Computed values

PET-OMat-S (machine-learned potential) gives hexagonal hafnium titanium cobalt antimonide Hf$_{3}$Ti$_{3}$CoSb$_{2}$ in P$\bar{6}$2m, hexagonal (lattice fixed to that of Hf$_{3}$Zr$_{3}$CoSb$_{2}$) a compression modulus of 80 GPa. hybrid DFT (HSE06) gives β-tungsten diphosphide a calculated band gap E$_{g}$ of 0.00 eV. In experiments on it, the band gap is 0 eV (a metal, no gap). DFT (r2SCAN) predicts that D022 titanium trialuminide has a lattice constant a of 3.824 angstrom, a cell length c of 8.565 angstrom, a ρ$_{calc}$ of 3.417 g/cc and a ⟨d$_{NN}$⟩ of 2.704 angstrom. Experiment gives it a = 3.85, c = 8.59 Å (D0_22) and a density of 3.369 g/cm³ (D0_22). LAK gives tetragonal W$_{2}$IrPtNi$_{2}$ intermetallic in P4mm, tetragonal (remark: doubtful) an electronic DOS in a window of about ±0.2 eV centered on the Fermi energy of 0.848 states/eV per atom. DFT-PBEsol gives tetragonal Pt$_{12}$Ag$_{3}$Sn intermetallic in P4/mmm, tetragonal (lattice fixed to that of Ni$_{12}$Ag$_{3}$Sn) an electronic DOS in a window of about ±0.4 eV centered on the Fermi energy of 0.554 states/eV per atom. r2SCAN+D3(BJ) gives Sr2TiIrO6 in C2/m a ΔH$_{f}$ of -2.70 eV/atom. DFT-PBEsol gives NbSi3C2Ge2 in P-4m2 (remark: doubtful) an electronic DOS in a window of about ±0.2 eV centered on the Fermi energy of 0.321 states/eV per atom. DFT (r2SCAN) gives rhombohedral PtCoGeSi$_{3}$ in R3m, rhombohedral a ρ$_{calc}$ of 7.758 g/cc, a ⟨d$_{NN}$⟩ of 2.328 angstrom, a lattice constant a of 3.867 angstrom, a cell length c of 20.38 angstrom and a Pt-site bond length averaged over the 8 nearest neighbours of 2.539 angstrom. HISS gives La2Ni2O7 in Fd-3m a V/N of 11.8 Å³ per atom. rMS-RPBEl gives trigonal tantalum molybdenum nitride Ta$_{3}$MoN$_{2}$ in P3m1, trigonal ((0001) biaxial strain, ε = +3%) an electronic DOS in a window of about ±0.2 eV centered on the Fermi energy of 0.494 states/eV per atom, an E(ε) − E(0) of 22.18 meV per atom and a ⟨σ$_{∥}$⟩ (tension positive) of 9.814 GPa. SevenNet-l3i5 (machine-learned potential) gives Pd4Cu3Sn2 in C2/m (+1% biaxial strain in the (100) plane) an E(ε) − E(0) of 1.528 meV per atom and a ⟨σ$_{∥}$⟩ (tension positive) of 1.584 GPa. DFT (r2SCAN) predicts that GdLiS2 in R-3m has a maximum site-projected spin moment of 6.766 Bohr magnetons. v2-sregTM predicts that orthorhombic CuRhNi$_{2}$Al$_{2}$ intermetallic in Amm2, orthorhombic has a calculated band gap E$_{g}$ of 0.00 eV. AM05 gives monoclinic Ta$_{2}$As$_{2}$P in Cm, monoclinic an electronic DOS in a window of about ±0.2 eV centered on the Fermi energy of 0.573 states/eV per atom. DFT (r2SCAN) gives Mg3Cu2Zn in Cmmm a ΔH$_{f}$ of -0.08 eV/atom. MACE-MPA-0 (machine-learned potential) predicts that rhombohedral aluminum oxide Al$_{6}$O in R$\bar{3}$m, rhombohedral has a min. optical phonon freq. at Γ (imag. as negative) of 83.69 cm^-1. SCAN gives monoclinic PdGeTe$_{3}$ in C2/m, monoclinic a calculated minimum direct energy gap of 0.229 eV. rVV10 gives monoclinic C$_{8}$H$_{2}$F$_{4}$O$_{4}$ in C2/m, monoclinic a first-shell ⟨d⟩ at the F site of 1.355 angstrom. DFT-PBEsol predicts that In5P3Sb2 in Imm2 (+1.5% biaxial strain in the (001) plane) has an E(ε) − E(0) of 2.837 meV per atom and a ⟨σ$_{∥}$⟩ (tension positive) of 1.043 GPa. DFT (r2SCAN) predicts that rhombohedral In$_{4}$GaAs$_{4}$Bi in R3m, rhombohedral has a lattice constant a of 4.355 angstrom, a cell length c of 53.28 angstrom, a ρ$_{calc}$ of 5.908 g/cc and a ⟨d$_{NN}$⟩ of 2.616 angstrom. GW (G0W0@r2SCAN) gives monoclinic C$_{8}$H$_{20}$AsLiO$_{4}$ in C2/c, monoclinic (pressurized to 9 GPa) a calculated band gap E$_{g}$ of 1.67 eV. DFT-PBEsol gives rhombohedral Cu$_{2}$Al$_{5}$ intermetallic in R$\bar{3}$m, rhombohedral ((0001) biaxial strain, ε = -0.8%) a calculated band gap E$_{g}$ of 0.00 eV. WC gives rhombohedral CaBa$_{2}$B$_{2}$O$_{6}$ in R$\bar{3}$m, rhombohedral (remark: doubtful: it includes the strain energy of another functional's geometry) a ΔH$_{f}$ of -2.91 eV/atom. LAK gives hexagonal Sc$_{3}$RhPd$_{2}$Ga$_{3}$ intermetallic in P$\bar{6}$2m, hexagonal a calculated band gap E$_{g}$ of 0.00 eV.